First-principles data

* SrAlPt₂Sn (I-4m2): PET-MAD-S 1.6 (machine-learned potential) volume 21.6 Å³/atom
* Sn₂GePb₅ (Cmm2): r²SCAN volume 37.7 Å³/atom
* Mg₂LaZn₂ (I4/mmm), (110) biaxial strain, ε = -3%: HISS+SOC volume 22.5 Å³/atom
* LaAu₂AgGa₂ (P-3m1): r2SCAN+D3(BJ)+SOC volume 20.1 Å³/atom
* In₂Ga₃BAs₆ (Pmm2): PET-OMat-S (machine-learned potential) volume 23.7 Å³/atom
* NaInI₄ (I-4): GGA-PBEsol (remark: doubtful: it relaxed to a cell whose proportions differ from the given one's by over 8%) volume 47.2 Å³/atom [measured: NaInI4 (P21/c): volume = 42.34 Å³/atom (diffraction)]
* HfNiAg (I4mm): PET-OMat-S (machine-learned potential) volume 16.4 Å³/atom
* Co₂Ni₄In₂BC (I4/mmm): SevenNet-l3i5 (machine-learned potential) volume 11.6 Å³/atom
* Ba₂LaBiO₆ (Fm-3m): r²SCAN volume 17.3 Å³/atom
* Ba₂GeO₄ (I4/mmm): rigid-ion Morse (force field) volume 14.6 Å³/atom
* Nb₂C (P-3m1): AM05 volume 13.9 Å³/atom
* Ti₃MoAl₄ (C2/m): r²SCAN volume 15.7 Å³/atom
* NbAg₃Au (Cm): r²SCAN volume 17.3 Å³/atom
* Co₂AlGe₂ (P-3m1), (0001) biaxial strain, ε = -1%: vdW-DF2 volume 14.8 Å³/atom
* Ag3PdAl3 (I4mm): PET-OMAD-S (machine-learned potential) volume 15.6 Å³/atom
* InAsO₄ (I4₁/a): SCAN+rVV10 volume 10.8 Å³/atom